Calculated properties

[PBEsol] In5AlN6 (P3m1, no. 156): theoretical HOMO-LUMO gap = 0.039 eV
[rev-vdW-DF2] 2H-MoTe2 (P63/mmc, no. 194): atomic volume = 25.4 Å3/atom; vs lab value: volume 24.96 Å³/atom (diffraction)
[rev-vdW-DF2] WCrO6 (P4/n, no. 85) (remark: doubtful: the gap is so narrow that the bands may be crossed or inverted): theoretical band gap = 0.08 eV
[PBEsol] GaAl2InO6 (R3, no. 146), neutral gallium-on-indium antisite defect, 40-atom cell: theoretical largest Eg near the Fermi energy = 3.159 eV, theoretical HOMO-LUMO gap = 3.159 eV
[PBEsol] Ca4PSbO (I4mm): atomic volume = 23.3 Å3/atom
[PW91] ordered Hf0.5Ti0.5Si2 (110) (F222, no. 22), 8.5 Å film: E_vac − EF = 4.13 eV
[LDA] ordered Sb2Se1.5Te1.5 (Pmn21, no. 31) (remark: doubtful: the k-points may have missed a band edge, or a crossing of bands): theoretical band gap = 0.28 eV; vs lab value: Sb2Se1.5Te1.5 (alloy): optical gap 0.09 eV (optical properties)
[rSCAN] Si2GeC (P-4m2, no. 115) (remark: doubtful: it includes the strain energy of another functional's geometry): ΔH_mix relative to SiGe (F-43m) and SiC (F-43m) = 464.9 meV/atom